Compound & Symmetry & System & Method & Remark & Result & experimental value \\
\hline
ordered AlP0.5Sb0.5 & R3m & V_P^0, 28-atom supercell & vdW-DF-cx & doubtful & M_tot per cell 0.197 μ_B; highest spin magnetic moment among all atomic sites 0.010 μ_B & - \\
InSbSTe2 & R3m & two-dimensional crystal, 2 layers thick & PBEsol+D3(BJ) & - & calculated energy gap 0.30 eV & - \\
WGe2 & I4/mmm & (100) surface, 5.0 Å film & DFT-PBE & - & WF 4.69 eV & - \\
ZrTi3B8 & P6/mmm & - & DFT-PBE & - & density of states within about 0.4 eV of the Fermi energy 0.127 states/eV per atom & - \\
Si6CGe5 & P3m1 & Ge_Si^0 (site 2 of 6), 36-atom supercell & revTPSS & - & density of states within about 0.4 eV of the Fermi energy 0.087 states/eV per atom & - \\
TaSi2 & P3_112 & Mo_Ta, 1 of 9 replaced & DFT-PBEsol & - & unit cell dimension a 4.746 Å; cell length c 6.548 Å; doped-site bond distance d_avg, averaged over the 10 nearest neighbours 2.663 Å; relative change in mean atomic volume -0.805 % & - \\
Na2LiCo3O6 & C2/m & (100) face, 12.6 Å slab & LDA+U & doubtful: it includes the strain energy of another functional's geometry & surface energy 1.30 J/m² & - \\
Ga5AlN6 & R3 & As substituting for N (site 2 of 4), 1 in 24 & SevenNet-l3i5 (machine-learned potential) & - & substitution energy E_sub 3.76 eV & - \\
Al3P2As & P3m1 & V_Al^0 (next to 4 P), 24-atom supercell & DFT-r2SCAN & doubtful: the moment doesn't fit the electron count, so bands are partly filled on this k-mesh & M_tot per cell 1.222 μ_B; highest spin magnetic moment among all atomic sites 0.326 μ_B & - \\
Bi4AsTe4Cl & C2/m & - & PBE+D3(BJ) & - & mean spacing of neighbouring layers 9.807 Å & - \\
MgH4ZnO4 & - & neutral H vacancy (site 1 of 2) in a sheet, 20-atom cell & DFT (LDA) & - & M_tot per cell 1 μ_B; highest spin magnetic moment among all atomic sites 0.585 μ_B & - \\
TaMo3N4 & P-6m2 & neutral Mo vacancy (site 1 of 2), 32-atom cell & DFT-PBEsol & - & mean outward NN displacement Δr around the defect 0.044 Å; maximum host-atom displacement 0.141 Å & - \\
ordered Hf0.75Ti0.25N & Pm-3m & Zr_Ti, 1 of 4 replaced & DFT-PBEsol & - & unit cell dimension a 4.452 Å; doped-site bond distance d_avg, averaged over the 6 nearest neighbours 2.280 Å; relative change in mean atomic volume 1.138 % & - \\
SnF2 & P4_12_12 & Li_Sn, 1 of 8 replaced & DFT-PBE & - & calculated widest DOS gap near the Fermi level EF 3.269 eV; calculated highest occupied to lowest unoccupied eigenvalue gap 0.000 eV & - \\
rutile TiO2 & P4_2/mnm & Al_Ti, doped at 1 in 8, biaxially strained by +1.2% in the (001) plane & DFT-PBEsol & - & substitution energy E_sub 2.59 eV & - \\
hexagonal La2O3 & - & - & TPSS & - & volume 16.4 Å³ per atom & La2O3 (Ia-3): volume 18.62 Å³/atom (diffraction) \\
Fe12Pt3Pd & I4/mmm & V_Fe^0 (next to 8 Fe and 4 Pt), relative to the pure elements, supercell of 32 atoms & DFT-PBEsol & - & defect formation energy 1.60 eV & - \\
TiSi2C3 & P3m1 & Zr substituting for Ti (site 1 of 2), 1 in 8 & DFT-PBEsol & - & substitution energy E_sub 0.65 eV & - \\
2H-ZnS & - & (10-10) face, 9.8 Å slab & DFT-PBEsol & - & surface energy 0.47 J/m² & - \\
4H-Ge & P63/mmc & - & RPBE & - & calculated highest occupied to lowest unoccupied eigenvalue gap 0.057 eV & - \\
NbVC2 & R-3m & - & DFT-PBE & - & density of states within about 0.4 eV of the Fermi energy 0.453 states/eV per atom & - \\
PbSrSn2O6 & P4/mmm & - & mBJ & - & CBM effective mass 0.29 mₑ & - \\
Co3Pd & Pmmm & (110) surface, 4.1 Å film & DFT-PBEsol & - & density of states within about 0.2 eV of the Fermi energy 1.065 states/eV per atom; spin polarization near the Fermi level -70.89 %; highest spin magnetic moment among all atomic sites 1.881 μ_B & - \\
Sn2SeTe & R-3m & - & DFT-PBE & - & volume 30.7 Å³ per atom & - \\